DFT results

HfAgZn (space group P-6m2) by LAK -> volume per atom 19 Å3/atom
Ag2InAlS2Se2 (space group P1) by HISS -> calculated direct gap E_g,dir 2.453 eV, hole conductivity effective mass (directional harmonic mean) 0.563 m0, Hill-averaged shear modulus G_H 19.27 GPa, Hill Young's modulus E_H 52.17 GPa, Poisson's ratio ν_H in the Hill approximation 0.353, v_L (polycrystal) 4.152 km/s
K2Ca2SbBi (space group P4mm) by HISS+SOC -> calculated band gap 1.6 eV
LaO2 (space group Fm-3m) by r2SCAN -> DOS near E_F (about ±0.2 eV) 1.902 states/eV per atom, mean Fermi velocity ⟨v_F⟩ 1.629 10⁵ m/s, total energy with respect to the Immm structure 274.9 meV atom⁻¹
Ba4SSe3 (space group Cmmm) by PBEsol+D3(BJ) (remark: doubtful: it includes the strain energy of another functional's geometry) -> heat of formation -2.1 eV per atom
MgZnO2 (space group R3m), at 2 GPa by HSE06 -> calculated band gap 3.3 eV [measured: Mg0.5Zn0.5O (alloy): band gap = 4.5 eV (film)]
Pd2Ni4AgAuSn4 (space group Immm) by HSE06 -> calculated band gap 0.0 eV
GdSnN (space group P4/nmm), at 0.5 GPa by r2SCAN -> net spin moment 2.2 μB per atom
Ba3GeS3O2 (space group Cmm2) by PBEsol+D3 -> heat of formation -2.1 eV per atom
NaBO2 (space group Cc) by GW (G0W0 from r²SCAN) -> calculated direct gap E_g,dir 7.269 eV
Ta6MoW3 (space group Amm2) by HSE06 -> DOS near E_F (about ±0.2 eV) 0.699 states/eV per atom
Al4PSb3 (space group Amm2) by PBEsol -> heat of formation -0.2 eV per atom
Sc2Al2AsS3 (space group Imm2) by SCAN+rVV10 -> DOS near E_F (about ±0.4 eV) 0.496 states/eV per atom, alloy formation enthalpy from the I4/mmm parent compounds Sc4AsS3 and Al4AsS3 95.51 meV atom⁻¹
HfPdNiAl (space group P63mc) by MACE-MPA-0 (machine-learned potential) -> heat of formation -0.7 eV per atom
Ge5SSe3Te (space group R3m) by PBEsol -> volume per atom 22 Å3/atom
LaAs2O4Br (space group P4/mmm) by CAM-B3LYP -> volume per atom 16 Å3/atom
BaSrZn2SiGe (space group P3m1) by vdW-DF2 -> DOS near E_F (about ±0.2 eV) 0.220 states/eV per atom
In5N3P2 (space group R-3m) by PET-OMAD-S (machine-learned potential) -> lowest zone-center optical phonon frequency (negative if imaginary) 61.39 1/cm
LaMgNi2Ga2 (space group P-3m1) by HSEsol -> lowest zone-center optical phonon frequency (negative if imaginary) 103.5 1/cm
ScIn2Al (space group P4/mmm) by optB88-vdW (remark: doubtful) -> mean Fermi velocity ⟨v_F⟩ 5.608 10⁵ m/s
NbV2Au9 (space group P-3m1) by r2SCAN -> B_0 147 GPa
L1₂-ordered Pt3Ag by optB86b-vdW -> volume per atom 16 Å3/atom [measured: volume = 14.83 Å³/atom (diffraction)]
Cu2STe (space group P-4m2) by PBEsol -> B_0 82 GPa
Ca3CdRu2Zn6 (space group R3m) by vdW-DF-cx (remark: doubtful: it includes the strain energy of another functional's geometry) -> alloy formation enthalpy from the R-3m parent compounds Ca2RuZn3 and Cd2RuZn3 -28.45 meV atom⁻¹